First-principles data

At the EAM (force field) level, the Zr-Ni compound Zr$_{3}$Ni (space group P4/mmm) shows a Voigt–Reuss–Hill shear modulus of 39.46 GPa, a VRH-averaged elastic modulus E of 105.6 GPa, an elastic constant C$_{11}$ of 141.1 GPa, an elastic constant C$_{12}$ of 78.95 GPa, an elastic constant C$_{13}$ of 99.83 GPa and an elastic constant C$_{33}$ of 139.0 GPa.

At the LDA level, CuAl2 (space group Cmmm) shows an electronic density of states near the Fermi level (within about 0.2 eV) of 0.347 states/eV per atom.

At the rSCAN level, the lanthanum cobalt silicide LaCo$_{2}$Si (space group R-3m) shows an electronic density of states near the Fermi level (within about 0.2 eV) of 0.840 states/eV per atom and a mean Fermi velocity ⟨v$_{F}$⟩ of 2.617 10⁵ m/s.

Measurements on unstrained AlN (P63mc) find a volume of 10.43 Å³/atom (diffraction). According to MEAM (force field), AlN (aluminum nitride) (space group P4$_{2}$/mnm) (-1.5% [110] uniaxial strain) (remark: doubtful: it relaxed to a cell whose proportions differ from the given one's by over 8%) has a volume of 10.8 Å³ per atom.

At the GGA-PBEsol level, the W-Ga compound W$_{3}$Ga (space group Pm-3n) (remark: without LO-TO splitting) shows an ω$_{max}$(Γ) of 264 cm^-1.

According to HSE, KHS (potassium hydrosulfide) (space group P2$_{1}$/m) has a volume of 23.8 Å³ per atom.

According to GW (G0W0 from r²SCAN), Br2 Cl1 In2 Rb1 (space group I4/mmm) has a theoretical band gap of 3.13 eV.

According to vdW-DF3-opt1, the La-Rh-Pd-Au compound LaRhPdAu (space group Pmmm) has a ΔH$_{f}$ of -0.66 eV/atom.

In experiments on CuO (tenorite, C2/c), the density is 6.4 g/cm³. According to r²SCAN, zinc-blende cupric oxide has a lattice parameter a of 4.464 angstrom, a ρ$_{calc}$ of 5.941 g/cc, an average nearest-neighbour interatomic distance of 1.933 angstrom, a distance from copper to the closest atom in its first coordination shell of 1.933 angstrom and a distance from Cu to its farthest first-shell neighbor of 1.933 angstrom.

At the r²SCAN level, the Al-Cu compound AlCu (space group P6/mmm) (+1.2% [1-100] uniaxial strain) shows a lowest ω$_{opt}$(Γ) (< 0 if imaginary) of 83.45 cm^-1.

According to rVV10, F2 O6 P2 Te1 (space group P-3) (biaxially strained by +0.5% in the (0001) plane) has a lowest ω$_{opt}$(Γ) (< 0 if imaginary) of 58.74 cm^-1.

At the HSE12s level, ordered Hf$_{1.5}$Ti$_{0.5}$Pd (space group P4mm) (biaxially strained by -1.6% in the (001) plane) shows a theoretical band gap of 0.00 eV.

According to HSE, Bi1 Sb1 Se6 Y2 (space group Pm) (constrained to the Y$_{2}$BiSbS$_{6}$ lattice) has a theoretical band gap of 0.99 eV.

According to B3LYP, wurtzite-stannite MgCu$_{2}$SiSe$_{4}$ has a theoretical smallest direct gap of 2.465 eV.

According to HSE, the Ni-Co-Pd compound Ni$_{2}$Co$_{3}$Pd (space group P-6m2) (biaxially strained by -0.5% in the (11-20) plane) (remark: doubtful: the cell isn't fully relaxed) has a theoretical band gap of 0.00 eV.

According to AM05, In2Ga2NSb3 (space group Pmm2) has a theoretical band gap of 0.00 eV.